Computed values

## Sn2HfS3Se3 (P3m1)
evGW0@r²SCAN results
computed minimum vertical band gap: 2.246 eV

## β-GaSe (P63/mmc), at 2 GPa
GW (G0W0@HSE06) results
computed minimum vertical band gap: 2.446 eV
expt.: GaSe (P63/mmc) at ambient pressure: smallest direct gap = 1.97 eV (powder, diffuse reflectance)

## Ti2Ba3O7 (I4/mmm)
DD-r²SCANH results
computed minimum vertical band gap: 3.853 eV

## AuRb2F (R-3m)
HSE results
computed minimum vertical band gap: 3.176 eV